DFT results

[DFT-PBE] silver manganese fluoride AgMn₃F₁₀ (C2/m): mean atomic volume = 14.4 Å3/atom
[r2SCAN+rVV10] bismuth gold telluride BiAuTe₂ (Pnma): mean atomic volume = 32.1 Å3/atom
[vdW-DF-cx] MgPtO3 (R3c): mean atomic volume = 10.6 Å3/atom
[DFT-r2SCAN] lithium copper nitride Li₅CuN₂ (P6/mmm): mean atomic volume = 10.8 Å3/atom
[DFT-HSE06] calcium zinc germanide CaZnGe (Pnma): mean atomic volume = 20.7 Å3/atom
[r2SCAN+U] MgScV2O6 (P1): mean atomic volume = 10.4 Å3/atom
[r2SCAN+U+rVV10] SrMn2O4 (P-1): mean atomic volume = 13.2 Å3/atom
[DFT-r2SCAN] intermetallic Hf₂Ti₃Al (P-6m2): mean atomic volume = 18.8 Å3/atom
[DFT-r2SCAN] rubidium sodium zinc arsenide RbNa₂Zn₃As₃ (P-62m): mean atomic volume = 24.8 Å3/atom
[r2SCAN+U] NiMnF4 (P21/c): mean atomic volume = 12.1 Å3/atom
[DFT-HSE06] cesium lead fluoride CsPbF₃ (R3c): mean atomic volume = 22.8 Å3/atom; vs expt.: volume 21.84 Å³/atom (diffraction)
[r2SCAN+U] MnCl2 (P42/nmc): mean atomic volume = 27.2 Å3/atom
[DFT-PBE] LiSbO₃ (C2/m): mean atomic volume = 12.1 Å3/atom; vs expt.: LiSbO3 (Pnna): volume 10.78 Å³/atom (diffraction)
[DFT-r2SCAN] titanium vanadium oxide TiVO₄ (Pmn2₁): mean atomic volume = 10.1 Å3/atom
[DFT-r2SCAN] NiCNCl (Immm): mean atomic volume = 17.6 Å3/atom
[DFT-r2SCAN] rubidium tin iodide RbSnI₃ (Pnma): mean atomic volume = 44.9 Å3/atom; vs expt.: volume 41.84 Å³/atom (diffraction)